Li3Zn4In2AlS10 (space group P1) | hybrid DFT (HSE06) | theoretical Eg: 3.20 eV
ZnPtO₂ (space group P4₂/mmc) | DFT (r2SCAN) | theoretical Eg: 0.64 eV
Ba₈O(O₂)₇ (space group C2/m) | DD-RSH-CAM with spin-orbit coupling | theoretical Eg: 5.62 eV
Mg5PtV12O36 (space group C2/m), no spin | DFT (r2SCAN) | theoretical Eg: 0.63 eV
RbMgAs (space group P4/nmm) | HSE06+D3 | theoretical Eg: 2.15 eV
La₂ScZrNi₄ (space group Pmm2) | DFT (r2SCAN) | theoretical Eg: 0.00 eV
Na3LiP2O7 (space group C2221) | hybrid DFT (HSE06) | theoretical Eg: 7.06 eV
K₃TaNb₂O₉ (space group P3m1) | hybrid DFT (HSE06) | theoretical Eg: 3.76 eV
Cd₅Al₆O₁₄ (space group Cmc2₁) | hybrid DFT (HSE06) | theoretical Eg: 3.46 eV
LiAgZnSnTe4 (space group I-4) | r2SCAN+rVV10 | theoretical Eg: 1.01 eV
CuAlTe2 (space group I-42d) | hybrid DFT (HSE06) | theoretical Eg: 2.27 eV; vs measured: band gap = 2.06 eV
SrTa₂Se₄ (space group Pbcm) | hybrid DFT (HSE06) | theoretical Eg: 1.00 eV
Ba₂PbHfO₆ (space group R3̄) | DFT (r2SCAN) | theoretical Eg: 2.83 eV
AgBi₂O₂(PO₄) (space group Pna2₁) | r2SCAN+rVV10 | theoretical Eg: 2.91 eV
PdO2 (space group C2/m) | DFT (r2SCAN) | theoretical Eg: 0.98 eV
Lu₂SnS₄ (space group Fd3̄m) | hybrid DFT (HSE06) | theoretical Eg: 2.02 eV
CaRh2Sn (space group Fm-3m) | hybrid DFT (HSE06) | theoretical Eg: 0.00 eV
La2WO6 (space group P212121) | hybrid DFT (HSE06) | theoretical Eg: 4.86 eV
UZrN₂ (space group R3̄m) | DFT (PBEsol) | theoretical Eg: 0.00 eV
Ba₂₃SrBi₁₅O₆₀(NO₄) (space group R3m) | DFT (r2SCAN) | theoretical Eg: 0.97 eV
CaLaGa3O7 (space group Cmm2) | hybrid DFT (HSE06) | theoretical Eg: 4.99 eV
ZrMo₂O₆ (space group P2₁/c) | hybrid DFT (HSE06) | theoretical Eg: 0.00 eV
Li₂MgGeTe₄ (space group Pmn2₁) | hybrid DFT (HSE06) | theoretical Eg: 1.67 eV
Sr₄Zn₂O (space group P4/nmm) | DFT (r2SCAN) | theoretical Eg: 0.00 eV